Calculated properties

r2SCAN meta-GGA run on Ra2ZnTeO6 (space group P63mc) finished: theoretical VBM–CBM gap = 2.5 eV
HSE06 hybrid DFT run on SrAg4PdAl4Si4O18 (space group I41/amd) finished: theoretical VBM–CBM gap = 3.5 eV
HSE06 hybrid DFT run on ordered Rb0.25Na0.25Li1.5Si2O5 (space group P2/m) finished: theoretical VBM–CBM gap = 6.0 eV
HSE06 hybrid DFT run on GaOF (space group P-3) finished: theoretical VBM–CBM gap = 5.5 eV
HSE06 hybrid DFT run on layered perovskite K2SrTa2O7 finished: theoretical VBM–CBM gap = 3.6 eV [experiment: optical gap = 3.8 eV (roughly, at an unstated temperature, by diffuse reflectance, on a powder)]
r²SCAN+rVV10 run on Hf9PdZn3Pb (space group P63/mmc) finished: theoretical VBM–CBM gap = 0.0 eV
r2SCAN meta-GGA run on LaRhSe3 (space group Pnma) finished: theoretical VBM–CBM gap = 0.4 eV
HSE06 hybrid DFT run on Ca2Y2HfSi3O13 (space group P-1) finished: theoretical VBM–CBM gap = 6.9 eV
HSE06 hybrid DFT run on CaCd(AsO4)(OH) (space group P212121) finished: theoretical VBM–CBM gap = 4.4 eV
HSE06 hybrid DFT run on SrGaSbO (space group P63mc) finished: theoretical VBM–CBM gap = 1.6 eV
r²SCAN+rVV10 run on GeSbTe (space group Imm2) finished: theoretical VBM–CBM gap = 0.1 eV
HSE06 hybrid DFT run on löllingite (FeAs2) finished: theoretical VBM–CBM gap = 1.3 eV [experiment: band gap = 0.2 eV (marcasite, single crystal, electrical resistivity)]